Simulation summary

We ran r2SCAN+D4 on Bi2Ge2AsTe5 (R-3m) and found that its calculated electronic band gap is 0.00 eV.
When Ni2MgY2 (P4/mbm) is calculated with r2SCAN meta-GGA, the calculated electronic band gap is 0.00 eV.
We ran DFT (PBE) on SnTiSb (Fddd) and found that its calculated electronic band gap is 0.00 eV.
In the lab, BaMgF4 (Cmc21) shows an optical gap of 9.5 eV (absorption onset from transmission and excitation spectra). We ran DD-r2SCANH with spin-orbit coupling on BaMgF4 (Cmc21) and found that its calculated electronic band gap is 12.59 eV.
When BaMg4PbSb2 (P4/mmm) is calculated with HSEsol, the calculated electronic band gap is 0.35 eV.
When Pt2BaK2Te4 (Immm) is calculated with HSE06 hybrid DFT, the calculated electronic band gap is 0.65 eV.
We ran r2SCAN+rVV10 on AlTlF4 (P4/mmm) and found that its calculated electronic band gap is 4.69 eV.
We ran HSE06 hybrid DFT on CdCs2GeCl6 (Fm-3m) and found that its calculated electronic band gap is 2.71 eV.
When BiAg3S3 (P-1) is calculated with DD-r2SCANH with spin-orbit coupling, the calculated electronic band gap is 1.52 eV.
When C3HS5Br (P1) is calculated with r2SCAN+D4, the calculated electronic band gap is 1.17 eV.
We ran r2SCAN meta-GGA on NaKO (P4/nmm) and found that its calculated electronic band gap is 3.04 eV.
Measurements on SnCs2GeI6 (alloy, R3m) find a band gap of 1.5 eV (film, optical absorption). We ran HSE06 hybrid DFT on SnCs2GeI6 (Fm-3m) and found that its calculated electronic band gap is 0.75 eV.
We ran r2SCAN+U on Fe2NaK3O8 (P-3m1) and found that its calculated electronic band gap is 2.02 eV.
When Mg2SiS4 (I-4) is calculated with HSE06 hybrid DFT, the calculated electronic band gap is 4.03 eV.
Experimentally, NaBiS2 (alloy, Fm-3m) has a band gap of 1.4 eV (nanostructure, optical absorption). When NaBiS2 (C2/c) is calculated with DFT (PBE), the calculated electronic band gap is 0.94 eV.
When MnCuF4 (P2_1/c) is calculated with r2SCAN meta-GGA, the calculated electronic band gap is 0.62 eV.
We ran r2SCAN meta-GGA on Fe3B (Cmcm) and found that its calculated electronic band gap is 0.00 eV.
We ran HSE06 hybrid DFT on AlCsSeI2 (Immm) and found that its calculated electronic band gap is 3.91 eV.
When Si (Fd-3m) is measured, the band gap is 1.1 eV (bulk). We ran r2SCAN meta-GGA on Si (P3_121) and found that its calculated electronic band gap is 1.37 eV.
When ErCl3 (P63/mcm) is calculated with HSE06 hybrid DFT (remark: 4f levels left out), the calculated electronic band gap is 4.83 eV.
We ran r2SCAN meta-GGA on TaLiO2 (P6_3/mmc) and found that its calculated electronic band gap is 2.13 eV.
When MgSiP2 (I-42d) is measured, the band gap is 2.34 eV (chalcopyrite, UV-vis-NIR transmittance). When chalcopyrite MgSiP2 is calculated with DD-r2SCANH, the calculated electronic band gap is 2.24 eV.
When NaMn2SbSe (I41md) is calculated with r2SCAN meta-GGA, the calculated electronic band gap is 0.73 eV.
We ran HSE06 hybrid DFT on AlHoS3 (R32) (remark: 4f levels left out) and found that its calculated electronic band gap is 2.78 eV.